Computed values

As measured, unstrained GaAs (F-43m) has a highest zone-centre phonon of 268.2 cm⁻¹ (far-infrared ellipsometry). At the GGA-PBEsol level, zinc-blende GaAs (F-43m) (+3% biaxial strain in the (001) plane) (remark: without LO-TO splitting) shows a top zone-centre optical mode of 251 cm-1.
According to r²SCAN, TaNb2C3 (Immm) (-1% biaxial strain in the (001) plane) (remark: without LO-TO splitting) has a top zone-centre optical mode of 634 cm-1.
According to PBE+D3(BJ), trigonal PbSiCl6 (P312) (remark: without LO-TO splitting) has a top zone-centre optical mode of 381 cm-1.
At the MACE-MPA-0 (machine-learned potential) level, rhombohedral AgYO2 (R-3m) (remark: without LO-TO splitting) shows a top zone-centre optical mode of 440 cm-1.